First-principles data

When MgCrO4 (C2/m) is calculated with r2SCAN+rVV10, the volume is 12.2 Å³/atom. As measured, it has a volume of 12.47 Å³/atom (diffraction).

When PtSr4 (Cmce) is calculated with r2SCAN+rVV10, the modulus of elasticity in shear is 10 GPa and the elastic modulus (E) is 24 GPa.